Simulation summary

Crystal; Symmetry; System; Theory; Remark; Result; experiment
tetragonal SiS2; I-42d; anion: S; r2SCAN; -; energy of hydrolysis to H2S -1.23 eV per H₂O; -
tetragonal TaMo2Be2; P4/mbm; wavelength: 633, thickness: 10; r2SCAN, for the best-conducting or the mean polarisation; above a zero of ε1 at 1.44 eV that is too damped to count; energy of the lowest plasmon for the best-conducting or the mean polarisation 22.04 eV; -
hexagonal Tb3Ni13B2; P6/mmm; -; Meep, on r2SCAN+rVV10; -; "wire-grid extinction ratio at 365 nm 23.9 dB; wire-grid transmittance at 365 nm 66 %"; -
8H-ZnS; P63mc; -; r2SCAN; -; energy of formation -0.98 eV/atom; ZnS (sphalerite, F-43m): formation enthalpy = -205.98 kJ/mol (298.15 K)
Cu2MnAl Heusler alloy; Fm-3m; -; r2SCAN; -; bulk modulus 132 GPa; bulk modulus = 109.9 GPa (300 K, from the elastic constants measured by Michelutti et al.)
rhombohedral Ta2MnAl3; R-3m; -; r2SCAN, with independent particles; -; "film's extinction coefficient k at 248 nm 2.13; film's refractive index n at 248 nm 2.14"; -
BaMgTe2; Pnma; (101) surface; r2SCAN+rVV10; -; surface energy 0.41 J/m2; -
Mo3Co2N; P4132; -; r2SCAN; -; "width of the hyperbolic range of photon energy 0.00 eV; chroma C* 2; lightness L* 83.3; redness a* 0.00; yellowness b* 2; least plasma energy over polarisations 1.71 eV"; -
orthorhombic Ba2Ta2O7; Cmcm; -; r2SCAN; -; "free path beyond which half of the heat is carried at 300 K by the Boltzmann equation in r2SCAN 7.6 nm; mean lattice thermal conductivity with one isotope of each element at 300 K by the Boltzmann equation in r2SCAN 3.47 W/(m K); share of the heat-carrying phonons' scattering that is by four-phonon collisions at 300 K by the Boltzmann equation in r2SCAN 6.9 %"; -
trigonal Bi2Mg4O9; P-3c1; -; Boltzmann equation in r2SCAN; -; "share of the lattice thermal conductivity that is tunnelling between modes at 300 K by the Boltzmann equation in r2SCAN 4.81 %; ratio of the best direction's lattice thermal conductivity to the worst's at 300 K by the Boltzmann equation in r2SCAN 1.21; lattice thermal conductivity in its worst direction at 300 K by the Boltzmann equation in r2SCAN 7.49 W/(m K); mean width of the phonons, as a share of their frequency, at 300 K by the Boltzmann equation in r2SCAN 1.33 %; mean lattice thermal conductivity at 300 K by the Boltzmann equation in r2SCAN 8.01 W/(m K)"; -
TaO(PO4); Pnma; -; an independent-particle absorption spectrum (r2SCAN, shifted to HSE06's gap); -; "calculated height of the onset of absorption above the band gap 0.04 eV; birefringence at 589 nm 0.059; refractive index at 589 nm 1.83"; -
cubic Ca2Rh3P; P4132; -; r2SCAN; -; bulk modulus 134 GPa; -
MnVS3; P21/m; -; r2SCAN; -; "mean ε2 of the transitions between bands from 800 to 2500 nm 12.6; mean absorption of a small sphere in water from 700 to 1350 nm 6.2 μm² per μm³; mean absorption of a small sphere in water from 400 to 700 nm 13.0 μm² per μm³"; -
orthorhombic Y4O4S3; Amm2; -; r2SCAN; -; "density 4.61 g/cm³; energy above competing phases 27 meV/atom; cohesive energy 6.51 eV/atom"; -
cubic CoPbGe; F-43m; -; r2SCAN; -; "shear modulus 17 GPa; Young's modulus 48 GPa"; -
xanthoconite Ag3AsS3; -; -; DD-r2SCANH with spin-orbit coupling; -; excess of the least direct gap over the band gap by DD-r2SCANH 0.08 eV; -
trigonal Li6ZnGe2; P3m1; -; r2SCAN; -; net moment 0.00 μB/atom; -
perovskite SrVO3(2 1 0) surface; -; -; r2SCAN; -; surface energy 1.21 J/m2; -
cubic BiPdSe; P213; -; PBEsol; -; "density 9.89 g/cm³; energy above competing phases -26 meV/atom; states at Fermi level 0.41 per eV per atom"; density = 9.86 g/cm³ (padmaite, calculated from X-ray cell)
rhombohedral DySbTe3; R3m; temperature: 300, mass of: Dy, mass: 209.0; Boltzmann equation in r2SCAN+rVV10, with Dy's mass set to 209; -; "share of the lattice thermal conductivity that is tunnelling between modes at 300 K by the Boltzmann equation in r2SCAN, with one element's mass changed 2.45 %; share of the heat-carrying phonons' scattering that is by four-phonon collisions at 300 K by the Boltzmann equation in r2SCAN, with one element's mass changed 6.7 %; free path beyond which half of the heat is carried at 300 K by the Boltzmann equation in r2SCAN, with one element's mass changed 34.6 nm; lattice thermal conductivity along a at 300 K by the Boltzmann equation in r2SCAN, with one element's mass changed 2.91 W/(m K); lattice thermal conductivity along b at 300 K by the Boltzmann equation in r2SCAN, with one element's mass changed 2.91 W/(m K); lattice thermal conductivity along c at 300 K by the Boltzmann equation in r2SCAN, with one element's mass changed 0.91 W/(m K)"; -
CaCd2ZnSe4; I-4; -; HSE06; -; calculated band gap 2.32 eV; -
monoclinic BiHg2I2; P21/c; -; r2SCAN+rVV10; -; energy of formation -0.20 eV/atom; -
orthorhombic CdSnO3; Pnma; -; HSE06, with r2SCAN's spin-orbit correction; -; calculated band gap in the photodiode 2.57 eV; -
orthorhombic YCrB4; Pbam; temperature: 198, mass of: B, mass: 70.0; Boltzmann equation in r2SCAN, with B's mass set to 70; without scattering by electrons or spins; "lattice thermal conductivity along b at 198 K by the Boltzmann equation in r2SCAN, with one element's mass changed 32.59 W/(m K); lattice thermal conductivity along c at 198 K by the Boltzmann equation in r2SCAN, with one element's mass changed 31.88 W/(m K)"; -